According to r2SCAN, NaSbS₂ [R-3m] has a V/N of 22.9 Å³ per atom. Experimentally, NaSbS2 (P-1) has a volume of 23.95 Å³/atom (diffraction). At the r2SCAN level, TiSeBr [Pm] shows a formation energy of -1.34 eV per atom. According to r2SCAN, intermetallic Fe₈Ir₃Al [Imm2] has a crystal density of 11.42 g/cm³, an E_coh per atom of 5.44 eV per atom and an electronic DOS g(E_F) of 0.415 per eV per atom. At the r²SCAN+rVV10 level, the yttrium cobalt bromide Y₂CoBr₂ [P2₁/m] shows a crystal density of 4.85 g/cm³, a signed distance to the hull of all other phases (positive above) of 75 meV/atom, an E_coh per atom of 4.51 eV per atom and an electronic DOS g(E_F) of 0.24 per eV per atom. According to PBE, intermetallic CrIr₃ [Pm-3m] (no spin) has a calculated bandgap of 0.00 eV. At the r2SCAN level, the sodium magnesium boride NaMg₂B₂ [P6₃/mmc] shows a net magnetic moment μ of 0.00 μB/atom. At the r²SCAN+U level, the lithium thallium manganese fluoride LiTlMnF₆ [P312] shows a formation energy of -2.60 eV per atom. According to HSE06, Cs4CaCdSe4 [I-4] has a calculated bandgap of 2.92 eV. According to r2SCAN, the copper nickel oxide CuNi₂O₃ [C2/m] has a calculated bandgap of 0.86 eV. At the PBE level, the lithium rhodium fluoride LiRhF₆ [R-3] shows a crystal density of 3.40 g/cm³, a signed distance to the hull of all other phases (positive above) of -28 meV/atom, an E_coh per atom of 3.62 eV per atom and an electronic DOS g(E_F) of 1.05 per eV per atom. According to r2SCAN, the manganese cobalt germanide Mn₂CoGe₂ [Pmma] has a net magnetic moment μ of 1.53 μB/atom. At the r2SCAN level, zircon-type LuPO₄ shows a V/N of 11.5 Å³ per atom. Measurements on LuPO4 (I41/amd) find a volume of 11.40 Å³/atom (diffraction). According to r2SCAN, the tantalum osmium silicide TaOsSi [P-62m] has a formation energy of -0.58 eV per atom. At the r²SCAN+rVV10 level, Cs3Ba6Ge2Cl7 [P-31m] shows a crystal density of 3.95 g/cm³, a signed distance to the hull of all other phases (positive above) of 39 meV/atom and an E_coh per atom of 3.81 eV per atom. At the PBEsol level, intermetallic LuPaRh₂ [P2₁/c] shows a formation energy of -0.82 eV per atom. According to r²SCAN+U, the rubidium cobalt fluoride Rb₅Co₂F₁₂ [P4/m] (remark: the magnetic order is undecided) has a maximum on-site magnetic moment of 3.14 Bohr magnetons, a magnetization of 0.17 T and a min(E_non-FM) − E_FM of 0.0 meV per magnetic atom. At the r²SCAN+U+rVV10 level, the thallium nickel chloride TlNiCl₃ [Pm-3m] shows a crystal density of 5.53 g/cm³ and a signed distance to the hull of all other phases (positive above) of 34 meV/atom. At the r²SCAN+rVV10 level, elpasolite Cs₂NaScF₆ shows a crystal density of 4.44 g/cm³, a signed distance to the hull of all other phases (positive above) of -40 meV/atom and an E_coh per atom of 4.86 eV per atom. At the HSE06 level, the rubidium sodium copper sulfide RbNaCu₆S₄ [P-1] shows an E_g (HSE06) of 1.48 eV. At the r²SCAN+rVV10 level, the bismuth mercury telluride Bi₂HgTe₃ [P-3m1] shows a formation energy of -0.19 eV per atom. At the PBE0 level, CO₂ [Cmce] shows a formation energy of -1.33 eV per atom. According to r2SCAN, SrCo2Ge2 [I4/mmm] has a V/N of 17.9 Å³ per atom. According to PBE, the chromium cobalt nickel arsenide Cr₂CoNiAs₄ [Pmna] has a maximum on-site magnetic moment of 2.05 Bohr magnetons, a magnetization of 0.00 T, an absolute DOS spin polarization at E_F of 0.0 % and a min(E_non-FM) − E_FM of -71 meV per magnetic atom. At the PBEsol level, the francium rubidium hafnium fluoride FrRbHfF₆ [Cm] shows a crystal density of 4.51 g/cm³.